With r²SCAN, we obtain for the La-Sn compound La3Sn in Pm-3m a theoretical density of 6.91 g/cc, an energy above the convex hull of competing phases of -2 meV atom⁻¹, a cohesive energy Ec of 4.32 eV per atom and a Fermi-level density of states of 1.24 per eV per atom.
With vdW-DF-cx, we obtain for NbSe2Br2 in C2/m a volume of 25 Å3/atom. Experiment gives NbSe2Br2 (C2/m) a volume of 25.58 Å³/atom (293 K, diffraction).
With r2SCAN+rVV10, we obtain for YCI in C2/m a minimum plasma energy ħω_p over all directions of 0.59 eV, a largest principal plasma frequency of 4.24 eV, an rms group velocity of electrons at the Fermi energy of 4.87 10⁵ m/s, a ρλ product of 33.3 10⁻¹⁶ Ω m², a best-axis resistivity scaling figure of merit ρ0 × λ of 17.5 10⁻¹⁶ Ω m² and a ρλ along the worst axis of 335.8 10⁻¹⁶ Ω m².
With r²SCAN, we obtain for TaK2SbO6 in Fm-3m an εs of 19.